ordered AlP₀.₈Sb₀.₂ [I4̄] by DFT (r2SCAN) -> volume 22.1 Å³ per atom
Br1 Cd1 F2 Rb1 [P4mm] by HSE06+BSE -> refractive index at 589 nm with excitons 1.758
Cu2 S4 Si1 Zn1 [Pmn2₁] by SevenNet-l3i5 (machine-learned potential) (remark: without LO-TO splitting) -> highest zone-center phonon 484 cm⁻¹
Ba2 P1 [Fm3̄m] by DFT (PBEsol) -> volume 35.8 Å³ per atom
Cd2 Cs2 Po2 S1 [C2/m], +2% uniaxial strain parallel to [001] by hybrid DFT (HSE06) -> volume 40.6 Å³ per atom
Ca3MgCu2 [P4/mmm], +1% biaxial strain in the (100) plane, other dimensions held by hybrid DFT (HSE06) -> lowest optical phonon at the zone centre (negative if imaginary) 64.60 cm⁻¹
InGa2AlP4 [P-42m], +0.5% biaxial strain in the (001) plane by MS2 -> energy relative to the unstrained cell 0.394 meV/atom, mean in-plane stress, positive in tension 0.635 GPa
K2 N9 Na1 [C2/m] by hybrid DFT (HSE06) -> hole mass (harmonic mean over directions) 2.279 m_e
VFe2Rh [I4/mmm] by DFT (r2SCAN) (remark: doubtful; without LO-TO splitting) -> highest zone-center phonon 293 cm⁻¹
ordered Ge₀.₇₅Sn₀.₂₅ [P3̄m1] by hybrid DFT (HSE06) -> calculated band gap 0.00 eV
Ge7 Si4 Sn3 [R3m] by PET-MAD-S 1.6 (machine-learned potential) -> elastic constant C44 31.12 GPa, Poisson's ratio (Hill average) 0.267, Vickers hardness (empirical estimate) 5.293 GPa, longitudinal speed of sound in a polycrystal 4.826 km/s, transverse speed of sound in a polycrystal 2.720 km/s, elastic Debye temperature 310.4 K
zinc-blende MgSe [F-43m], +2.4% biaxial strain in the (111) plane by DFT (LDA) -> static dielectric constant 7.4
Cu1 W1 [P4/mmm] by DFT (r2SCAN) -> phonon-limited resistivity at 300 K 15.4 μΩ cm
Cu2 Ga1 In1 Se2 Te2 [P1] by HISS -> calculated smallest direct gap 1.611 eV, hole mass (harmonic mean over directions) 0.272 m_e
In3 Zr4 [P6/mmm] by DFT (r2SCAN) -> density of states within about 0.2 eV of the Fermi level 0.368 states/eV per atom, shear modulus (Hill average) 75.92 GPa, Young's modulus (Hill average) 183.4 GPa, elastic constant C11 210.7 GPa, elastic constant C12 49.65 GPa, elastic constant C13 52.73 GPa
SiSb2Se4 [R-3m] by rev-vdW-DF2 -> shear modulus (Hill average) 27.87 GPa, Young's modulus (Hill average) 67.99 GPa, elastic constant C11 94.59 GPa, elastic constant C12 22.07 GPa, elastic constant C13 23.94 GPa, elastic constant C33 50.15 GPa
TiSiC2 [P63mc] by DFT (PBEsol) -> volume 11.6 Å³ per atom
Rb2LiAlF6 [P-3m1], -2% biaxial strain in the (11-20) plane by MGGAC -> calculated band gap 8.76 eV
O6 Pd1 Pt1 Sr2 [P312] by DFT (LDA) -> hole mass (harmonic mean over directions) 2.382 m_e
YPb2BiO6 [C2/m], on the lattice of YPb2SbO6 by M06-SX -> calculated smallest direct gap 3.511 eV
Mo1 Nb2 Zn1 [P4/mmm] by BEEF-vdW -> formation energy -0.06 eV per atom
niobium(II) oxide (NbO) [Pm3̄m], +0.5% uniaxial strain parallel to [111] by DFT (PBEsol) -> phonon-limited resistivity at 300 K 14.8 μΩ cm; vs observed: unstrained NbO (Pm-3m): resistivity 21 μΩ cm (295 K)
Ir1 Rh1 Ti4 [P4/mmm] by MACE-MPA-0 (machine-learned potential) -> formation energy -0.67 eV per atom
Ruddlesden-Popper Sr₂MnO₄, (100) in-plane biaxial strain of -1.2% by DFT (r2SCAN) (remark: not the ground state; without LO-TO splitting) -> highest zone-center phonon 568 cm⁻¹